First-principles data

formula; symmetry; theory; remark; result; measured
CdCl2-type nickel dichloride; -; DFT-PBEsol; -; "lattice constant a 3.418 Å; lattice constant c 18.018 Å"; a = 3.48 Å
orthoferrite YFO; -; DFT-r2SCAN; in its own antiferromagnetic order; net magnetic moment 0.00 μB per atom; -
dicalcium cuprate; Immm; PBE+D3; -; bulk modulus 119 GPa; -
Bi2Ca; Cmcm; DFT-r2SCAN; -; "lattice constant a 4.784 Å; lattice constant b 17.467 Å; lattice constant c 4.490 Å"; a = 4.696, b = 17.081, c = 4.611 Å (orthorhombic ZrSi2 type, 300 K, powder XRD, on the paper's own axes)
caesium iodate; R3m; r²SCAN+rVV10; -; "lattice constant a 6.548 Å; lattice constant c 7.966 Å"; a = 6.605 Å
K4Si23; Pm-3n; revTPSS; -; formation energy -0.05 eV per atom; -
monazite-type strontium selenate; -; MS2; -; formation energy -1.77 eV per atom; formation enthalpy -1143 kJ/mol (298 K)
silver niobium oxide; Pbcm; rVV10; -; formation energy -2.05 eV per atom; -